r2SCAN+rVV10 predicts that M-YTaO4 (C2/c) has a ΔEf of -3.6 eV/atom. Experimentally, it has a formation enthalpy of -2067 kJ/mol, or -3.571 eV/atom (powder, 298 K, oxide melt solution calorimetry).
r2SCAN+rVV10 predicts that LiLaBi2 (P4/nmm) has a density ρ of 8.29 g/cm^3, a formation energy with respect to competing phases of -26 meV/atom, a cohesive energy per atom of 3.64 eV/atom and a DOS(EF) of 0.32 per eV per atom.
the Bethe-Salpeter equation for an X-ray absorption spectrum (on r2SCAN's bands) predicts that (NO2)BrF6 (P2/m, No. 10) has a BSE absorption cross-section at the first N K-edge peak of 15.325 Mb.
r2SCAN fit to orders, Monte Carlo predicts that Lu2FeN3 (Immm, No. 71) (transition: Néel) has a Néel temperature from energy mapping of 300 K.
HSE06 hybrid DFT predicts that LiLuF4 (I4/mcm, No. 140) has a calculated smallest valence-to-conduction band separation at the same k-point of 9.59 eV. Measurements on LiLuF4 (scheelite, I41/a) find a band gap of 10.4 eV (single crystal).
r2SCAN+rVV10 gives AgAlS2 (P-4m2, No. 115) a net spin moment of 0.0 μ_B/atom.
r2SCAN+rVV10 gives Ge7Si (P-43m, No. 215) (remark: without LO-TO splitting) a highest Γ-point phonon frequency of 390 cm^-1.
HSE06 hybrid DFT gives CaNbO3(OH) (Pc) a calculated smallest valence-to-conduction band separation at the same k-point of 4.29 eV.
r2SCAN+rVV10 gives Ga3Ge3Mo2Te7 (P312, No. 149) a ΔEf of -0.3 eV/atom.
r2SCAN meta-GGA predicts that NaCu3Te2 (R-3m, No. 166) has a net spin moment of 0.0 μ_B/atom.
r2SCAN meta-GGA gives Mn3SbN (P-4m2, No. 115) a maximum magnetic moment on an individual atom of 3.78 Bohr magnetons, a net magnetization of 0.00 T, an absolute spin polarisation at the Fermi level of 0.0 % and an energy change from FM to the most stable non-FM ordering of -338 meV per magnetic atom. In experiments on Mn3SbN (T1 tetragonal (c/a > 1), P4/mmm), the ordered moment is 4.3 μB (for Mn, Mn(I,II) sites, total moment, neutron diffraction).
optB86b-vdW gives MgGaI3 (R-3, No. 148) a density ρ of 4.38 g/cm^3 and a formation energy with respect to competing phases of 43 meV/atom.
r2SCAN+rVV10 gives PbICl3 (C2/m) a low-frequency dielectric constant of 18.
r2SCAN meta-GGA predicts that BaZn5 (Cmcm, No. 63) has a volume per atom of 20 Å^3/atom.
the learned potential PET-MAD, at its own relaxed structure and not DFT's predicts that MgPt3Al2 (P6/mmm) has a mean atomic volume of the MLFF-optimized structure of 17.66 Å^3/atom, an E_f (MLIP energies, MLIP-relaxed geometries) of -0.958 eV/atom and a MLIP energy above competing phases (MLIP-relaxed structures) of 103 meV/atom.
r2SCAN meta-GGA predicts that BiSbS3 (P21/m) (remark: without LO-TO splitting) has a highest Γ-point phonon frequency of 322 cm^-1.